{"formula": "ordered KMg0.5Cd0.5As", "sg": "P-4m2", "xc": "r2SCANh", "calculated band gap [eV]": 1.48}
{"formula": "Sn2Pb3Si3", "sg": "Amm2", "xc": "HISS", "calculated band gap [eV]": 0.00}
{"formula": "Al4InNPAs3", "sg": "Cm", "case": "in the unit cell of Al4GaNPAs3", "xc": "HSE06", "calculated band gap [eV]": 1.62}
{"formula": "ordered Sn0.25Si0.75", "sg": "P-3m1", "case": "at 1.5 gigapascals", "xc": "TASK", "calculated band gap [eV]": 0.41}
{"formula": "Sr2NH", "sg": "P-3m1", "xc": "HSE06", "calculated band gap [eV]": 2.63}
{"formula": "MgZn2O3", "sg": "I-4m2", "case": "at 4 GPa", "xc": "PBEsol", "calculated band gap [eV]": 1.44, "measured": "MgZn2O3 (alloy, P63mc): band gap = 3.99 eV (film, optical transmission)"}
{"formula": "CsYTe2", "sg": "R3m", "case": "in the unit cell of CsBiTe2", "xc": "vdW-DF-C09", "calculated band gap [eV]": 1.51}
{"formula": "ordered Cd0.8Hg0.2S0.6Te0.4", "sg": "R3m", "case": "under +2.25% shear between [11-20] and [1-100]", "xc": "PBEsol", "calculated band gap [eV]": 0.00}
{"formula": "InPO4", "sg": "F-43m", "xc": "HSE06", "calculated band gap [eV]": 5.16, "measured": "InPO4 (Cmcm): band gap = 3.8 eV"}
{"formula": "NaYIn2Cl6", "sg": "R3", "case": "on the lattice of NaScIn2Cl6", "xc": "evGW@r2SCAN", "calculated band gap [eV]": 6.20}
{"formula": "wurtzite CdS", "case": "under uniaxial strain of -1% in the [1-100] direction", "xc": "vdW-DF3-opt2", "calculated band gap [eV]": 0.95, "measured": "unstrained CdS (greenockite, P63mc): band gap = 2.4 eV"}
{"formula": "ordered Cd0.75Hg0.25Se", "sg": "R3m", "xc": "DD-r2SCANH", "calculated band gap [eV]": 1.03}
{"formula": "Rb2TeSOF4", "sg": "Cm", "xc": "HSE06", "calculated band gap [eV]": 3.48}
{"formula": "Sn2Pb9Si", "sg": "P3m1", "xc": "PBEsol", "calculated band gap [eV]": 0.00}
{"formula": "LiIrTe2", "sg": "P-3m1", "case": "+2.25% shear strain between [11-20] and [1-100]", "xc": "r2SCAN+SOC", "calculated band gap [eV]": 0.20}
{"formula": "CaBe2As2", "sg": "P-3m1", "xc": "HSE06", "calculated band gap [eV]": 1.30}